Computed values

Tl2Cu2SiS4 in Ibam | r2SCAN+rVV10 | V/N: 21 A^3/atom
AcZnSi in I41md | r2SCAN | V/N: 24 A^3/atom
CsSiN2H in Cmce | r2SCAN+rVV10 | V/N: 15 A^3/atom
Cu6Ga4S9 in Cm | r2SCAN | V/N: 18 A^3/atom
CsScH2As2O8 in P-1 | r2SCAN | V/N: 14 A^3/atom [experimental value: CsScH2As2O8 (P21/c): volume = 13.90 Å³/atom (293 K, diffraction)]
Ca2CdN2 in I4/mmm | r2SCAN+rVV10 | V/N: 17 A^3/atom
tantalum oxydichloride in C2/m | r2SCAN+rVV10 | V/N: 20 A^3/atom
L12 scandium trialuminide | r2SCAN | V/N: 17 A^3/atom
Zr2CoAg2 in I4/mmm | LDA | V/N: 17 A^3/atom
SrCdClF3 in P4/nmm | r2SCAN | V/N: 16 A^3/atom
ThSnCl6 in P-6 | r2SCAN+rVV10 | V/N: 26 A^3/atom
BeAl2S4 in Fd-3m | r2SCAN | V/N: 16 A^3/atom